Simulation summary

DFT-LDA predicts that Al2SbAs (P-4m2) has a hole mass (harmonic mean over directions) of 0.187 m_e.

rigid-ion Morse (force field) predicts that orthorhombic ordered Sr0.5Ca0.5ZrO3 (Imm2) has a lowest optical phonon at the zone centre (negative if imaginary) of 72.12 cm⁻¹.

PW91 predicts that Si7C (P-43m) has a calculated band gap of 0.00 eV.

r2SCAN meta-GGA gives Cu3Se2 (P-421m) (+2% biaxial strain in the (001) plane, other dimensions held) a density of states within about 0.2 eV of the Fermi level of 0.855 states/eV per atom, an energy relative to the unstrained cell of 7.143 meV/atom and a mean in-plane stress, positive in tension of 3.088 GPa.

GGA-PBE gives Ni4AgCuSn2 (R-3m) (-1.6% biaxial strain in the (0001) plane) a volume of 13.9 Å³ per atom.

GGA-PBE predicts that lisitsynite (KBSi2O6) has a calculated smallest direct gap of 5.586 eV.

GGA-PBEsol gives monoclinic InGaAlN3 (Cm) (ε_biax = +3% in the (001) plane) a hole mass (harmonic mean over directions) of 0.410 m_e, an energy relative to the unstrained cell of 19.00 meV/atom and a mean in-plane stress, positive in tension of 8.090 GPa.

PBE0 predicts that trigonal ordered Sc0.5Al0.5N (P3m1) has a calculated band gap of 5.13 eV.

PET-OMat-S (machine-learned potential) gives monoclinic ordered In0.75Al0.25P0.5As0.5 (Cm) (ε_biax = -1% in the (001) plane) an energy relative to the unstrained cell of 1.679 meV/atom and a mean in-plane stress, positive in tension of -1.029 GPa.

PET-OMat-S (machine-learned potential) predicts that Zr3CN (R3c) (remark: without LO-TO splitting) has a top optical phonon of 554 cm⁻¹.

As measured, unstrained Si3N4 (P31c) has an optical gap of 5.6 eV (powder, diffuse reflectance edge). HSE06@PBE gives alpha-silicon nitride (P31c) (ε_biax = -0.75% in the (0001) plane) a calculated smallest direct gap of 6.312 eV.

PBE+SOC gives TaW2Nb (F-43m) a density of states within about 0.2 eV of the Fermi level of 0.694 states/eV per atom and a mean Fermi velocity of 6.636 10⁵ m/s.

PET-OMat-S (machine-learned potential) predicts that tetragonal ordered ZnS0.5Se0.5 (P-4m2) (ε_biax = +2% in the (001) plane) has a volume of 22.2 Å³ per atom.

GGA-PBE gives orthorhombic Nb8Co3Zn (C222) a volume of 16.1 Å³ per atom.

PET-OMat-S (machine-learned potential) predicts that LiCe2ZnIn2 (P-6m2) has a shear modulus (Hill average) of 29.02 GPa, a Young's modulus (Hill average) of 72.48 GPa, an elastic constant C11 of 87.67 GPa, an elastic constant C12 of 37.31 GPa, an elastic constant C13 of 26.89 GPa and an elastic constant C33 of 77.52 GPa.

LAK predicts that orthorhombic YNiGa3 (Cmmm) (remark: doubtful) has a density of states within about 0.2 eV of the Fermi level of 0.544 states/eV per atom.

GGA-PBEsol predicts that monoclinic ordered Mg0.25Cd0.75Te (Cm) (ε_biax = +1.2% in the (010) plane) has a calculated smallest direct gap of 0.939 eV.

DFT-LDA gives rhombohedral CuScAsCl (R3m) (same cell size and shape as CuAlAsCl) a density of states within about 0.2 eV of the Fermi level of 0.719 states/eV per atom.

HSE03 gives a two-dimensional (2D) nanosheet of ordered In0.5Ga0.5Te a calculated smallest direct gap of 2.098 eV.

SevenNet-0 (machine-learned potential) predicts that monoclinic In4Ga2PAs5 (C2) (ε_biax = +0.75% in the (001) plane) has an energy relative to the unstrained cell of 0.630 meV/atom and a mean in-plane stress, positive in tension of 0.495 GPa.

SevenNet-l3i5 (machine-learned potential) gives SrFePb2S6 (I-42m) (remark: without LO-TO splitting) a top optical phonon of 535 cm⁻¹.

PET-MAD-S 1.6 (machine-learned potential) gives In4GaSb2As3 (R3m) a bulk modulus of 50 GPa.

In the lab, MoB (I41/amd) shows a = 3.11 Å (MoB type) and a density of 8.77 g/cm³ (tetragonal, X-ray density). DFT-LDA gives alpha-molybdenum monoboride a lattice constant a of 3.089 Å, a lattice constant c of 16.83 Å, a density of 8.829 g/cm³, a mean distance to the nearest neighbour of 2.072 Å, a shortest distance from B to its first shell of neighbours of 1.849 Å and a longest distance from B to its first shell of neighbours of 1.849 Å.

rSCAN gives MoSeTe (P-6m2) (remark: doubtful: it includes the strain energy of another functional's geometry) an energy of formation of -0.51 eV per atom.